Calculated properties

formula & symmetry & system & functional & remark & result & lab value \\
\hline
Sn₃ZrO & Pm-3m & - & vdW-DF2 & - & N(E) within ~0.2 eV of EF 0.628 states/eV per atom; G_VRH 14.73 GPa; E_VRH 40.64 GPa; elastic modulus C11 87.18 GPa; elastic modulus C12 40.69 GPa; elastic modulus C44 10.76 GPa & - \\
Y₄SnTe₄ & C2/m & +1.5% biaxial strain parallel to (100) & PBEsol & - & N(E) within ~0.2 eV of EF 0.153 states/eV per atom; E_strain 2.762 meV/atom; average in-plane stress (tensile positive) 1.005 GPa & - \\
Ni4V2Ge5 & Ibam & -1% uniaxial strain along [100] & r2SCAN & - & calculated band gap 0.00 eV & - \\
Fe₄GaAlN₂ & P-6m2 & - & PET-OMat-S (machine-learned potential) & - & E_f -0.11 eV per atom & - \\
KS₈ & C2/m & under an applied pressure of 1.5 GPa & OFR2 & - & N(E) within ~0.2 eV of EF 0.462 states/eV per atom & - \\
BaAlGeH & P3m1 & +0.5% uniaxial strain along [0001] & PBEsol & - & mean transverse strain ε_trans -0.080 % & - \\
K₂SF₂Cl₄ & I4/mmm & - & r2SCAN & - & calculated direct band gap 2.397 eV & - \\
AlGaN₂ & P3m1 & under uniaxial strain of +2.4% in the [0001] direction & AM05 & - & me* 0.23 m0 & - \\
Cd₃PbSe₂Te₂ & Fmm2 & - & PBEsol & - & calculated direct band gap 1.397 eV & - \\
BePb3S4 & P-43m & on the lattice of BeCd3S4 & HSE06 & - & calculated band gap 0.00 eV & - \\
ZnGaAlS₄ & I-4 & -1.2% biaxial strain parallel to (001) & r2SCAN & - & E_strain 1.506 meV/atom; average in-plane stress (tensile positive) -0.908 GPa & - \\
NbCo₃Ti₂ & P4/mmm & - & MACE-MPA-0 (machine-learned potential) & - & bulk modulus K 176 GPa & - \\
Hf₃Sn & Pm-3n & - & SG4 & - & mean atomic volume 21.1 Å³ per atom & - \\
SrLaScO₄ & I4mm & - & r2SCAN & without LO-TO splitting & highest-frequency Γ mode without LO–TO splitting 624 1/cm & - \\
Mo₂S₃Te & - & atomically thin sheet & r2SCAN+rVV10 & doubtful & electron affinity 4.70 eV & - \\
Hg₃Mg₅S₇Se & P3m1 & - & B1WC & - & calculated direct band gap 1.627 eV & - \\
C₃₈H₂₂ & P2₁/c & - & r2SCAN+D3(BJ) & - & lowest optical phonon frequency at Γ (imaginary shown as negative) 32.08 1/cm & - \\
Nb₂Cu & P6₃/mmc & under an applied pressure of 10 GPa & PBEsol & - & N(E) within ~0.2 eV of EF 0.855 states/eV per atom & - \\
Ba₂CdWO₆ & Fm-3m & with the lattice vectors of Ba₂MnWO₆ & PBEsol & - & lowest optical phonon frequency at Γ (imaginary shown as negative) -125.7 1/cm & - \\
filled β-cristobalite-type CsTaN₂ & Fd-3m & - & r2SCAN0 & - & calculated direct band gap 4.057 eV; median optical transition energy 7.854 eV & band gap = 2.2 eV (powder, diffuse reflectance) \\
silicon carbide & P-4m2 & - & optB86b-vdW & doubtful: it includes the strain energy of another functional's geometry & E_f 0.54 eV per atom & SiC (cubic, beta, F-43m): formation enthalpy = -65.3 kJ/mol, or -0.338 eV/atom (298.15 K) \\
Pt₇Ni & Fm-3m & ferromagnetic configuration & r2SCAN & - & magnetic moment 0.40 μB/atom & - \\
Zn₂AlPN₄ & I-4 & - & LDA+U & - & calculated band gap 3.17 eV & - \\
antimony pentaselenide & C2/m & - & rev-vdW-DF2 & - & ⟨d⟩ from the Sb site to its 3 NNs 2.645 Å & - \\
RbTaCl6 & C2/m & - & r2SCAN & - & calculated band gap 2.84 eV & - \\
Mn2CuCoSe4 & P-42m & - & PBEsol & doubtful & magnetic moment 0.75 μB/atom & - \\
HfZrTaS₆ & - & atomically thin sheet, in-plane εxx = εyy = +1.2% & PBEsol & - & N(E) within ~0.2 eV of EF 0.335 states/eV per atom; E_strain 3.078 meV/atom; mean normal membrane stress (tension positive) 1.182 N/m & - \\
TaMo3Pt2Co2 & Fmm2 & - & PET-OMat-S (machine-learned potential) & - & mean atomic volume 14.5 Å³ per atom & - \\
Ga₇AlTe₃Se₅ & P3m1 & -0.75% biaxial strain parallel to (0001) & r2SCAN+D3(BJ) & - & cell parameter a 3.848 Å; cell length c 32.97 Å; calculated density 5.076 g/cm^3; mean NN distance 2.482 Å; minimum first-shell coordination distance d_min of Te 2.602 Å; first-shell Te bond distance (max.) 2.605 Å & - \\
NiSeTe & P2₁3 & - & PBEsol+DMFT & - & largest local d moment surviving at long times in the paramagnet 0.115 μ_B; largest instantaneous d-shell moment m_inst 0.981 μ_B; effective mass enhancement 1.240 & - \\
Au₂SnSb & Fd-3m & - & MS-PBEl & doubtful: it includes the strain energy of another functional's geometry & ΔE relative to the R-3m configuration 0.076 meV/atom & - \\
SnNS₃ & R-3 & - & rev-vdW-DF2 & - & mean atomic volume 19.9 Å³ per atom & - \\